DFT results

Q: What does DFT (PBE) give for BiCa4Zn in P4mm?
A: The E_f is -0.4 eV atom⁻¹.

When MnTe (P63/mmc) is measured, the ordered moment is 5 μB (NiAs type, for Mn).
Task: estimate the DFT (PBEsol) result for alpha-MnTe in P63/mmc.
Answer: average vF 2.834 10⁵ m/s and maximum spin magnetic moment on a single atom 4.017 μ_B

Q: What does r2SCAN meta-GGA give for ordered Hf0.75Zr0.25SiS in I4mm ((100) in-plane biaxial strain of +1.6%)?
A: The average in-plane normal stress (+ tensile, − compressive) is 3.993 GPa.

Task: estimate the DFT (PBEsol) result for AlGa3In2P6 in Cm.
Answer: volume per atom 20 Å³ per atom

Q: What does r2SCAN meta-GGA give for CHfV in P3m1 (in the TaVC lattice)?
A: The N(E) within ~0.2 eV of EF is 0.920 states/eV per atom and the average vF is 2.741 10⁵ m/s.

Measurements on unstrained As4Cu6Hg3S12 (R3) find a volume of 20.43 Å³/atom (diffraction).
Q: What does PET-MAD-S 1.6+D3(BJ) (machine-learned potential) give for As4Cu6Hg3S12 in R3 (under uniaxial strain of -1% in the [0001] direction)?
A: The volume per atom is 20 Å³ per atom.

Task: estimate the PET-OMat-S (machine-learned potential) result for InGaTe2 in I222 (-1% biaxial strain in the (010) plane).
Answer: volume per atom 31 Å³ per atom

Task: estimate the PW91 result for TiIr2NiSi4 in Pm (remark: doubtful: it includes the strain energy of another functional's geometry).
Answer: E_f -0.4 eV atom⁻¹

Q: What does SevenNet-l3i5 (machine-learned potential) give for KBa4Sb3O in I4/mcm (-2.25% biaxial strain in the (010) plane, other dimensions held)?
A: The E_strain is 6.566 meV atom⁻¹ and the average in-plane normal stress (+ tensile, − compressive) is -1.290 GPa.

Q: What does DFT (PBEsol) give for wurtzite Si0.5Ge0.5 in P6_3mc?
A: The frequency of the lowest Γ-point optical mode (negative values denote imaginary frequencies) is 66.97 cm-1.

Q: What does PET-OMat-S (machine-learned potential) give for Hg3Ni4Sn3 in P2/m?
A: The compression modulus is 94 GPa.

Q: What does WC give for ordered Hg0.25Zn0.75S in P3m1 ([1-100]–[11-20] shear strain: +2.25%)?
A: The me* is 0.13 m_0.

Q: What does PET-MAD-S 1.6+D3(BJ) (machine-learned potential) give for Li2BiSbO6 in R3?
A: The frequency of the lowest Γ-point optical mode (negative values denote imaginary frequencies) is 175.7 cm-1.

Q: What does DFT (PBEsol) give for HfNiGe2Si2 in C2 (at 5 GPa)?
A: The a is 4.888 Å, the cell length b is 8.060 Å, the unit-cell edge length c is 5.081 Å, the density ρ is 8.301 g/cm^3, the average nearest-neighbour interatomic distance is 2.615 Å and the average distance from the Hf site to its 12 nearest neighbors is 2.788 Å.

Task: estimate the DFT (PBEsol) result for In6AlAs7 in I-4m2 (-4.5% uniaxial strain along [110]).
Answer: a 4.207 Å, unit-cell edge length c 42.80 Å, density ρ 5.447 g/cm^3, average nearest-neighbour interatomic distance 2.591 Å, distance from arsenic to the closest atom in its first coordination shell 2.488 Å and largest As–ligand distance in the first coordination shell 2.628 Å

Task: estimate the MS2 result for CGe2OS in Cc ((001) in-plane biaxial strain of -0.75%).
Answer: harmonic mean of the directional hole effective masses 1.600 m_0